DFT results

Task: estimate the GW (G0W0@HSE06) result for CdTe₂ (Pa-3).
Answer: calculated band-gap energy 1.23 eV
In the lab, CdTe2 (Pa-3) shows a band gap of 1.08 eV (film, indirect gap).

Task: estimate the r2SCAN result for BCo₂Si₂Sm₂ (C2/m) (remark: 4f levels left out).
Answer: calculated band-gap energy 0.00 eV

Task: estimate the GW (G0W0@r2SCAN) result for AcS2 (Pnma).
Answer: calculated band-gap energy 2.05 eV

Q: What does r2SCAN+U give for Cs4BiCu6SbF22 (P1)?
A: The calculated band-gap energy is 2.16 eV.

Q: What does HSE06 give for O₆RuScSr₂ (P2₁/c)?
A: The calculated band-gap energy is 2.05 eV.

Task: estimate the HSE06 result for Al₂BaO₅Pd (Cmcm).
Answer: calculated band-gap energy 4.11 eV

Q: What does r2SCAN+U give for CoO₂Zn (P3m1)?
A: The calculated band-gap energy is 1.26 eV.

Q: What does HSE06 give for Sr2SnI3 (P-3m1)?
A: The calculated band-gap energy is 0.63 eV.

Task: estimate the r2SCAN result for B₂Ir₂Mn (P-3m1).
Answer: calculated band-gap energy 0.00 eV

Task: estimate the HSE06 result for MgO₄Pt₃ (Cmmm).
Answer: calculated band-gap energy 0.83 eV

Task: estimate the HSE06 result for BaBe₂N₂ (I4/mcm).
Answer: calculated band-gap energy 2.32 eV

Q: What does HSE06 give for Ba4TiAs4 (P-43n)?
A: The calculated band-gap energy is 1.64 eV.

Task: estimate the HSE06 result for AgF₄Tl (I4₁/a).
Answer: calculated band-gap energy 0.79 eV

Q: What does r2SCAN+rVV10 give for S₅SiTi₂ (P1)?
A: The calculated band-gap energy is 0.00 eV.

Task: estimate the HSE06 result for K5Ag6TbCu2F32 (P2) (remark: 4f levels left out).
Answer: calculated band-gap energy 3.74 eV

Task: estimate the HSE06 result for Bi₂Sb₂Te₃ (R-3m).
Answer: calculated band-gap energy 0.00 eV